- Zr3HfO8 in P-4m2: vdW-DF-cx cell volume per atom 11.2 A^3/atom
- TiNb5N6 in Cmmm: WC cell volume per atom 10.5 A^3/atom
- AuCr2GaO4 in C2/m: MACE-MPA-0 (machine-learned potential) (remark: not the ground state) cell volume per atom 12.7 A^3/atom
- O3-ScNaO2, -2.4% axial strain in the [0001] direction: PET-MAD-S 1.6+D3(BJ) (machine-learned potential) cell volume per atom 11.2 A^3/atom [experiment: unstrained ScNaO2 (R-3m): volume 11.77 Å³/atom (diffraction)]
- MgPb in P4/mmm, +3.6% biaxial strain in the (001) plane: r²SCAN+D3(BJ) (remark: doubtful: it relaxed to a cell whose proportions differ from the given one's by over 8%) cell volume per atom 25.6 A^3/atom
- CuSbS2 in C2/m: PET-MAD-S 1.6 (machine-learned potential) cell volume per atom 18.9 A^3/atom [experiment: CuSbS2 (Pnma): volume 20.70 Å³/atom (diffraction)]
- Ga2In2NAs3 in Pm: PBEsol cell volume per atom 21.6 A^3/atom
- Ge2SSe in Pmn21: rev-vdW-DF2 cell volume per atom 22.2 A^3/atom